First-principles data

We ran MN15-L on Pt3TeSSe4 in P3m1 and found that its reflectivity at 589 nm is 48.30 %, its n at 589 nm is 3.779, its imaginary part of the refractive index at 589 nm is 2.530, its n at 193 nm is 1.934 and its imaginary part of the refractive index at 193 nm is 1.490. We ran MACE-MPA-0 (machine-learned potential) on TiWSi4 in P4/nmm, No. 129 and found that its C44 is 134.1 GPa, its ν (Hill average) is 0.227, its longitudinal wave speed c_L in a polycrystal is 7.140 km s⁻¹, its shear sound speed (polycrystalline) is 4.244 km s⁻¹ and its elastic Debye temperature θ_D is 585.7 K. We ran GGA-PBEsol on Ti2FeAuCo2Al2 in P-4m2, No. 115 (-0.75% biaxial strain parallel to (001)) and found that its out-of-plane strain ε_⊥ for the (001) orientation is 0.862 %. We ran PET-OMat-S (machine-learned potential) on Pt3PdNi4 in P4mm, No. 99 and found that its C44 is 107.4 GPa, its ν (Hill average) is 0.330, its longitudinal wave speed c_L in a polycrystal is 4.622 km s⁻¹, its shear sound speed (polycrystalline) is 2.327 km s⁻¹ and its elastic Debye temperature θ_D is 328.2 K. In the lab, Fe3B (Pnma) shows a = 5.43, b = 6.66, c = 4.45 Å (polycrystal, X-ray and electron diffraction, on the paper's own axes). In the lab, unstrained Fe3B (phase not stated) shows a density of 7.383 g/cm³ (X-ray). When Fe3B in Pnma, No. 62 (-1% biaxial strain parallel to (010)) is calculated with GGA-PBEsol, the unit-cell edge length a is 5.192 Å, the unit cell dimension b is 6.583 Å, the unit-cell edge length c is 4.277 Å, the mass density is 8.103 g/cm^3, the average nearest-neighbour interatomic distance is 2.036 Å and the d_min(Fe–first shell) is 2.025 Å. We ran r²SCAN on HfTa4C3N in Cm, No. 8 and found that its reflectivity at 589 nm is 59.05 %, its n at 589 nm is 3.292 and its n at 193 nm is 2.135. As measured, C (diamond, Fd-3m) has a band gap of 5.4 eV (300 K). We ran GW (G0W0 from PBE) on lonsdaleite (C) and found that its calculated band gap is 4.61 eV. We ran HSE on Pb2CrWO6 in Fm-3m, No. 225 ([110] axis strained by +1.6%, remaining dimensions unchanged) and found that its calculated band gap is 0.00 eV. We ran r²SCAN on ScBi in Pm-3m, No. 221 and found that its unit-cell edge length a is 3.715 Å, its mass density is 8.226 g/cm^3 and its average nearest-neighbour interatomic distance is 3.217 Å. When C15H7Cl2N4O2 in P21/c, No. 14 (under 0.5 GPa) is calculated with r2SCAN+D3(BJ), the d_max from O to its first coordination shell is 1.237 Å and the change in cell volume is -2.862 %. We ran GGA-PBEsol on PdNiF6 in R-3, No. 148 (90° spiral magnetic order) (remark: doubtful) and found that its calculated band gap is 0.77 eV. We ran HSE on Li2Si3O7 in Pbcm (+1.6% uniaxial strain along [100]) and found that its effective mass of electrons is 0.55 m_0. We ran DFT-LDA on Hf2Sn in I4/mmm, No. 139 (+1.5% biaxial strain parallel to (001)) (remark: doubtful: the average over energy may be far from the value at the Fermi level itself, and can even change the other way) and found that its DOS within ~0.2 eV of E_F is 0.527 states/eV per atom. We ran r2SCAN+rVV10 on MoSnS2Te2 in P-3m1, No. 164 (cell parameters taken from ZrSnS2Te2) and found that its near-E_F spin polarization is 54.64 % and its maximum spin magnetic moment on a single atom is 2.109 Bohr magnetons. We ran HSE on Ca2ScAgS4 in P2/m, No. 10 (remark: doubtful: it includes the strain energy of another functional's geometry) and found that its enthalpy of formation is -1.77 eV atom⁻¹. We ran r2SCAN+SOC on CaLa5S8 in I-4, No. 82 and found that its DOS within ~0.4 eV of E_F is 0.541 states/eV per atom. We ran TPSS on TiPtAl2 in P4/mmm, No. 123 and found that its DOS within ~0.2 eV of E_F is 0.372 states/eV per atom and its average Fermi velocity is 4.064 10⁵ m/s. We ran HSE on Zn2SnSSe2 in Imm2, No. 44 and found that its calculated band gap is 0.00 eV. When Bi2Ge2O7 in Fd-3m, No. 227 (cell parameters taken from Bi2Sn2O7) is calculated with GGA-PBEsol, the calculated band gap is 1.51 eV. When MgGaAlSe2STe in P1, No. 1 is calculated with PET-MAD-S 1.6 (machine-learned potential), the enthalpy of formation is -0.99 eV atom⁻¹. We ran HSE on VCu in Pm-3m, No. 221 (remark: doubtful: the cell is unstable against strain in DFT) and found that its Hill shear modulus is 46.63 GPa, its VRH-averaged elastic modulus E is 128.5 GPa, its C11 is 194.9 GPa, its C12 is 164.7 GPa, its C44 is 94.64 GPa and its ν (Hill average) is 0.378. When Fe2CoPd in Cmmm (+1.5% biaxial strain in the (001) plane, other dimensions held) is calculated with r²SCAN, the DOS within ~0.2 eV of E_F is 0.550 states/eV per atom, the near-E_F spin polarization is -53.89 % and the maximum spin magnetic moment on a single atom is 3.091 Bohr magnetons. We ran LAK on Cs2NbO3F in I4mm, No. 107 (cell parameters taken from Rb2NbO3F) (remark: doubtful) and found that its effective mass of electrons is 0.49 m_0. We ran PBEsol+DMFT on LaYTi2O6 in P4/mmm, No. 123 and found that its largest long-lived d-shell local moment in the paramagnetic state is 0.178 Bohr magnetons, its instantaneous d-shell moment (maximum over sites) is 1.310 Bohr magnetons and its quasiparticle mass enhancement is 1.284.